Crystal  Symmetry  Method  Mean atomic volume [Å³/atom]  measured
hexagonal PdCo  P-6m2  TPSS  13  -
monoclinic SnSi6C  Cm  PBEsol  18  -
triclinic GaSeTe  P1  HSE06  28  -
tetragonal CuIr4Sr2Sb3  P-4m2  PBEsol  21  -
orthorhombic Pt3Pd3W2  C222  r²SCAN  15  -
orthorhombic NpThO2Se2  Imma  MACE-MPA-0 (machine-learned potential)  19  -
orthorhombic InAg3  Pmmn  PBEsol  18  InAg3 (Pm-3m): volume = 17.79 Å³/atom (diffraction)
BaCdSeSO8  P1  PBEsol  14  -